Calculated properties

Within PBEsol, the (010) surface plane of La2AgCu (space group Pmn2_1) (slab thickness = 7.5 Å) is found to have an E_vac − E_F of 2.5 eV. A Sn_Al center (site 1 of 2) in TiNbAl2 (space group I-4m2) (1 of 18 replaced) was studied in AM05 (remark: doubtful: it includes the strain energy of another functional's geometry), where its energy of substitution equals 0.2 eV. Within TM, W4O6I5Br3 (space group P1) (remark: doubtful: it includes the strain energy of another functional's geometry) is found to have an enthalpy of formation of -1.2 eV atom⁻¹. Within PBEsol0, a P_O center (3-fold site) in Y2ScAlO6 (space group C2/m) (1 of 36 replaced) is found to have a theoretical HOMO-LUMO gap of 2.399 eV, a M_tot per cell of 1 μB and a maximum atom-resolved spin moment of 0.391 μB. A two-dimensional crystal of TiP2S6 (space group R3) (N = 2 layers) was studied in HSEsol, where its electron affinity χ equals 4.8 eV. The (100) surface plane of ScZrTiAl (space group P4/nmm) (slab thickness = 10.4 Å) was studied in HSE06 (remark: doubtful: it includes the strain energy of another functional's geometry), where its E_surf equals 1.6 J/m^2. TiCuAl5 (space group R3m) was studied in HSE06, where its mean density of states in a window of roughly ±0.4 eV centred on E_F equals 0.467 states/eV per atom. Within PBEsol, a neutral Au_Y center (8-fold site) in Y3RuAu2 (space group P4/mmm) (calculated in a cell of 24 atoms) is found to have a mean density of states in a window of roughly ±0.4 eV centred on E_F of 0.543 states/eV per atom. The (110) surface plane of Sr2Ca (space group I4/mmm) (slab thickness = 5.8 Å) was studied in r²SCAN, where its ⟨d_NN⟩ equals 3.927 Å, its film thickness measured between the outermost atomic centers equals 2.977 Å and its closest atom–atom distance equals 3.912 Å. Within HSE06, a neutral V_O center in alpha-uranium oxytetrafluoride (pure-element reservoirs, 36-atom supercell) (remark: doubtful: it includes the strain energy of another functional's geometry) is found to have an energy of formation of 0.9 eV. Within HSE06, the (11-20) surface of GaPbIO6 (space group P312) (5.2 Å film) is found to have a theoretical smallest valence-to-conduction band gap at the same k-point of 3.958 eV. Within HSE06, ilmenite-type CuVO3 (space group R-3) is found to have a theoretical max. energy gap near E_F of 1.736 eV and a theoretical HOMO-LUMO gap of 1.736 eV. Within r2SCAN+D3(BJ), a Sn_Ta center in 1T-tantalum disulfide (1 of 18 replaced) (remark: doubtful: the cells may differ in a second way, such as a distortion that only some of them made, so their differences needn't come from the stated change) is found to have a mean density of states in a window of roughly ±0.4 eV centred on E_F of 0.420 states/eV per atom. A neutral V_Gd center in orthorhombic gadolinium indate (calculated in a cell of 40 atoms) was studied in PBEsol, where its M_tot per cell equals 46 μB and its maximum atom-resolved spin moment equals 6.857 μB. Within r²SCAN, Ru4Pt (space group P6_3/mmc) is found to have a mean density of states in a window of roughly ±0.2 eV centred on E_F of 0.929 states/eV per atom. Within PBEsol, the (110) surface plane of Y8Zn2In (space group C2/m) (slab thickness = 14.4 Å) is found to have a mean density of states in a window of roughly ±0.2 eV centred on E_F of 1.179 states/eV per atom. Within MACE-MPA-0 (machine-learned potential), a Hg_Bi center (site 1 of 2) in GeBi4Te7 (space group P-3m1) (1 of 12 replaced) (remark: doubtful: it includes the strain energy of another functional's geometry) is found to have an energy of substitution of 0.6 eV. Within r²SCAN, MgV3O4F4 (space group Pm) is found to have a cell length a of 4.729 Å, a lattice parameter b of 3.011 Å and a c-axis length of 9.650 Å. Within MACE-MPA-0 (machine-learned potential), Hf7ZrV6Fe6W4 (space group R3m) is found to have a shear sound speed (polycrystalline) of 2.290 km s⁻¹ and a Debye temperature from elastic wave velocities of 302.8 K. A neutral C interstitial in In3Sn (space group Pm-3m) (32-atom cell, In-rich) was studied in PET-MAD-S 1.6 (machine-learned potential), where its energy of formation equals 2.7 eV. A S_O center in Ru4Cu3O12 (space group Im-3) (1 of 24 replaced) was studied in r²SCAN, where its energy of substitution equals 2.6 eV. tricobalt tellurate (space group R3) was studied in GAM (remark: not the ground state), where its mean density of states in a window of roughly ±0.4 eV centred on E_F equals 0.807 states/eV per atom, its spin polarization ratio near the Fermi energy equals -98.01 % and its maximum atom-resolved spin moment equals 2.622 μB. As measured, it has an ordered moment of 2.87 μB (for Co, 1.5 K, neutron powder diffraction). Within r²SCAN, the (11-20) surface plane of AgCuAl4 (space group P3m1) (slab thickness = 5.7 Å) is found to have a film thickness measured between the outermost atomic centers of 4.299 Å and a closest atom–atom distance of 2.410 Å. Within MACE-MPA-0 (machine-learned potential), an As_S center (next to 1 Cu and 3 Ti) in Cu2CoTi3S8 (space group R-3m) (1 of 16 replaced) is found to have an energy of substitution of 1.6 eV.